How well do first-principles methods describe C6HCl6N (Pbcm)?

Volume
- calculated, r2SCAN+rVV10: 17.3 Å³/atom
- experiment: 18.48 Å³/atom (293 K, diffraction)